DFT-PBEsol gives Cs3PSeS2 (Cm) (Cm order with 33% unlike pairs) a V/N of 34.0 Å^3/atom. DFT (r2SCAN) predicts that SnCu₆O₈ (Fm3̄m, No. 225) (at a pressure of 3 GPa) has a V/N of 12.5 Å^3/atom. DFT-PBEsol gives Cd₁₂MgGd₃ (P6̄m2, No. 187) a V/N of 22.5 Å^3/atom. DFT (r2SCAN) predicts that CuPd₅ (Cmmm, No. 65) has a V/N of 14.4 Å^3/atom. SevenNet-l3i5 (machine-learned potential) predicts that Zr2TeSe (P-6m2) has a V/N of 22.2 Å^3/atom. DFT (r2SCAN) gives TaRb₃SeTe₃ (Cm, No. 8) (53% unlike-species pairs, Cm ordering) a V/N of 42.3 Å^3/atom. CHGNet 0.3.0 (machine-learned potential) gives IrRu₂Ti₃ (I4/mmm, No. 139) (under biaxial strain of +1.2% in the (001) plane) a V/N of 14.9 Å^3/atom. PET-OMAD-S+D3(BJ) (machine-learned potential) gives C₁₅H₁₀O₂ (P1̄, No. 2) (at a pressure of 1.5 GPa) a V/N of 8.2 Å^3/atom. In experiments on C15H10O2 (P-1) at ambient pressure, the volume is 9.78 Å³/atom (296 K, diffraction). AM05 predicts that Ba2Pd4AuBi3 (P-4m2) has a V/N of 24.7 Å^3/atom. PET-OMat-S (machine-learned potential) predicts that La4Cu4As3P (Imm2) (at 1.5 GPa) has a V/N of 20.9 Å^3/atom. DFT-PBEsol gives Al₇Sb₅As₂ (R3m, No. 160) (under biaxial strain of +1% in the (0001) plane) a V/N of 27.8 Å^3/atom. SevenNet-l3i5 (machine-learned potential) gives Cu₂Sr₃O₅ (Cmmm, No. 65) a V/N of 14.3 Å^3/atom. hybrid DFT (HSE06) gives Sc₄As₂PSe (P4/mmm, No. 123) a V/N of 19.8 Å^3/atom. PET-MAD-S 1.6 (machine-learned potential) predicts that Al₄SrBaSe₄Te₄ (C222, No. 21) has a V/N of 31.8 Å^3/atom. r2SCAN+rVV10 gives SnHgSTe (I4̄m2, No. 119) a V/N of 26.0 Å^3/atom. hybrid DFT (HSE06) gives CoB (I4₁/amd, No. 141) (under biaxial strain of -0.5% in the (001) plane) a V/N of 7.5 Å^3/atom. Measurements on unstrained CoB (Pnma) find a volume of 7.86 Å³/atom (diffraction). DFT-PBEsol gives Al₅NiRu₅Nb (I4̄m2, No. 119) a V/N of 13.4 Å^3/atom. DFT (r2SCAN) predicts that B1 TiC (-0.5% [110] uniaxial strain) has a V/N of 10.1 Å^3/atom. Experiment gives unstrained TiC (Fm-3m) a volume of 10.13 Å³/atom (diffraction). HISS predicts that Ta7Co (Im-3m) has a V/N of 17.0 Å^3/atom. GFN1-xTB (tight binding) gives Zr₂WNbS₈ (P3m1, No. 156) (remark: doubtful: it relaxed to a cell whose proportions differ from the given one's by over 8%) a V/N of 19.1 Å^3/atom. SevenNet-0 (machine-learned potential) gives Sc₂SiSe (R3̄m, No. 166) (+1.5% [112̄0] uniaxial strain) a V/N of 20.8 Å^3/atom. hybrid DFT (HSE06) gives OsMn₃Y₂Si₄ (P4̄m2, No. 115) (remark: doubtful) a V/N of 17.1 Å^3/atom. HSE06+D3 gives C2As2F12N2Te4 (P21/c) (at 0.5 GPa) a V/N of 18.5 Å^3/atom. DFT-PBEsol predicts that Pd₂TiZrSi₄ (Pm, No. 6) (under biaxial strain of +0.75% in the (001) plane) has a V/N of 15.3 Å^3/atom. DFT (LDA) predicts that ZnGaInO₄ (R3m, No. 160) has a V/N of 11.5 Å^3/atom. BEEF-vdW predicts that Cu6Pb (R-3m) has a V/N of 15.1 Å^3/atom. SCAN gives MgPb₂NSb (P4/mmm, No. 123) a V/N of 22.6 Å^3/atom. DFT-PBEsol predicts that PbO₂ (I4₁/amd, No. 141) has a V/N of 16.2 Å^3/atom. Experiment gives PbO2 (P42/mnm) a volume of 13.88 Å³/atom (diffraction). DFT (r2SCAN) predicts that SbNbO₄ (C2/c, No. 15) has a V/N of 13.1 Å^3/atom. In the lab, SbNbO4 (Pna21) shows a volume of 13.47 Å³/atom (diffraction). DFT-PBEsol predicts that TaNb2Si6 (P1) has a V/N of 14.4 Å^3/atom. DFT (r2SCAN) gives NbCo4Pt (F-43m) (+1.5% biaxial strain in the (001) plane) (remark: doubtful) a V/N of 12.8 Å^3/atom. DFT (r2SCAN) gives WMoO6 (R3m) a V/N of 14.1 Å^3/atom.